First-principles data

Formula	Space group	Case	Theory	Calculated smallest direct gap [eV]	observed
SnSrS3	Pnma, No. 62	-	GGA-PBEsol	0.996	-
SnGeSTe	Cm, No. 8	-	GGA-PBEsol	0.381	-
KCsSe	F-43m, No. 216	(1 1 0) surface plane, film thickness 5.7 Å	AM05	1.826	-
wurtzite MgO	P63mc	(11-20) surface, 9.9 Å film	HSE06@PBE	4.739	bulk MgO (rocksalt, Fm-3m): band gap = 7.77 eV (300 K)
InGaAlAs3	P63mc	(10-10) surface, 3.5 Å film	HSE06@PBE	2.302	-
VNbO5	Cm, No. 8	(0 1 0) surface plane, film thickness 3.7 Å	RPBE	2.288	-
Li2GeWO6	R-3, No. 148	-	HSE06@PBE	4.686	-
NaKTe	Pnma, No. 62	(0 0 1) surface plane, film thickness 18.8 Å	MS2	2.266	-
CdSiP2	-	slab model of the (11-20) surface, thickness t ≈ 8 Å (ordered-cell indices), As substitution at the outermost P sites	HSE	1.310	-
GeSiO4	Pc, No. 7	(0 1 0) surface plane, film thickness 15.3 Å	GGA-PBEsol	1.650	-
layered hexagonal AlN	P63/mmc, No. 194	(10-10) surface plane, film thickness 5.7 Å	HSE06@PBE	2.898	AlN (F-43m): smallest direct gap = 5.93 eV (film, spectroscopic ellipsometry)
AlNbO4	Pbcn	(010) surface, 11.3 Å film	GGA-PBEsol	2.803	-
AlGa2P2As	P3m1, No. 156	-	HSE06@PBE	2.340	-
hexagonal GeO2	-	(0001) surface plane, film thickness 5.7 Å	GGA-PBE	2.204	bulk GeO2 (hexagonal, quartz type, P3121): band gap = 6.6 eV
AlBNP	P3m1	(11-20) surface, 9.5 Å film	HSE06@PBE	2.363	-
KCsTe3	Cmc21, No. 36	(1 1 0) surface plane, film thickness 13.9 Å	HSE06@PBE	1.248	-
SnPtS2Se2	P2/m	sheet, 1 layer	LDA	1.410	-
TiZrO4	P2/c, No. 13	-	vdW-DF-C09	2.756	TiZrO4 (alloy, Pbcn): band gap = 3.65 eV (diffuse reflectance at room temperature)
Sb2Se2Te	R-3m, No. 166	isolated sheet, 1 monolayer	HSEsol	1.306	-
In2AlP3	P3m1	(11-20) surface, 6.1 Å film	HSE06@PBE	1.468	-
antifluorite Li2Se	Fm-3m	(111) surface, 17.2 Å film	HSE	4.032	-
Sn2MgO5	Cmcm, No. 63	-	HSE06@PBE	3.699	-
BiSbS3	Cm, No. 8	isolated sheet, 2L	PBE+D3(BJ)	0.808	-
4H-SiC	P63mc, No. 186	-	HSE06@PBE	4.417	SiC (3C, F-43m): smallest direct gap = 6.0 eV (298 K)
GaIn2P2As	Imm2, No. 44	(1 0 0) surface plane, film thickness 8.2 Å	PBE0@PBE	2.560	-
In3Al2P4Sb	Cm	-	HSE06@PBE	1.064	-
AlGaN2	Pmc21, No. 26	(0 1 0) surface plane, film thickness 10.9 Å	PBE0@PBE	4.368	-
orthorhombic perovskite ZrSrO3	Pnma, No. 62	(1 0 0) surface plane, film thickness 11.8 Å	HSE	5.145	-
HgTe	P3221	(10-10) surface, 5.5 Å film	WC	0.652	bulk HgTe (zincblende, F-43m): band gap = 0.0 eV (298 K, zero-gap, direct)
BaTeO3	P21/m, No. 11	(0 0 1) surface plane, film thickness 6.8 Å	HSE06@PBE	5.138	bulk BaTeO3 (P21/m): smallest direct gap = 3.8 eV (powder, diffuse reflectance)
HfSSe	C2/m, No. 12	isolated sheet, 3L	r²SCAN+D3(BJ)	1.008	-
MoSSe	Pnma	sheet, 2 layers	HSE06@PBE	2.000	-